Formula, Space group, Case, Theory, Remark, Result, measured
Ta3W3Ti2, Immm, at 4 GPa, DFT-PBEsol, -, atomic volume 16.2 Å3/atom, -
Ca3Ta2O3Te4, "P63, hexagonal", -, DFT-HSE06, -, theoretical band gap 0.00 eV, -
La8P4Se2S, "C2/m, monoclinic", -, DFT-r2SCAN, -, theoretical band gap 0.00 eV, -
thallium cobalt trichloride, "P63/mmc, hexagonal", spins parallel, MS-B86bl, -, net magnetic moment μ 0.60 μB/atom, -
CaBi2HfO6, "P-6m2, hexagonal", -, DFT-r2SCAN, -, volumetric mass density 7.772 g/cc; average nearest-neighbour interatomic distance 2.154 Å; unit cell dimension a 3.769 Å; lattice parameter c 12.72 Å; average distance from the Bi site to its 3 nearest neighbors 2.279 Å, -
Sc4AgCu2Zn, "R-3m, rhombohedral", -, r2SCAN+SOC, -, atomic volume 18.1 Å3/atom, -
KAsN2, "Fd-3m, cubic", -, r2SCAN+rVV10, doubtful, hole effective mass mh* harmonically averaged over directions 1.019 m_e, -
rock-salt ZnO, Fm-3m, -0.75% uniaxial strain along [001], DFT-r2SCAN, -, atomic volume 9.7 Å3/atom, "unstrained ZnO (P63mc): volume = 11.90 Å³/atom (298 K, diffraction)"
MgSn2Bi2, "R-3m, rhombohedral", -, r2SCAN+D3(BJ), -, density of states within about 0.2 eV of the Fermi energy 0.285 states/eV per atom, -
YScGa6, "P4/mmm, tetragonal", -, DFT-PBEsol, -, atomic volume 17.6 Å3/atom, -
C12H11Cl3CoN6, "P-1, triclinic", at 0.5 GPa, DFT (LDA), -, max. atomic spin moment ms 2.470 Bohr magnetons, -
orthorhombic perovskite strontium zirconate, "Pnma, orthorhombic", +2% biaxial strain in the (100) plane, DFT-HSE06, -, atomic volume 14.1 Å3/atom, unstrained SrZrO3 (Pnma): volume = 13.79 Å³/atom (diffraction)
Mg2LaTaO6, "R-3, rhombohedral", +2% uniaxial strain along [11-20], N12, -, atomic volume 12.6 Å3/atom, -
Al2VCr2N5, R3m, -, DFT-r2SCAN, doubtful, net magnetic moment μ 0.40 μB/atom, -
CdHfPd2, "Fm-3m, cubic", -, DFT-r2SCAN, -, volumetric mass density 12.10 g/cc; average nearest-neighbour interatomic distance 2.821 Å; unit cell dimension a 6.516 Å; average distance from the Cd site to its 8 nearest neighbors 2.821 Å, -
CaK2Se2, P-3m1, -0.8% biaxial strain in the (10-10) plane, DFT-HSE06, -, theoretical band gap 2.95 eV, -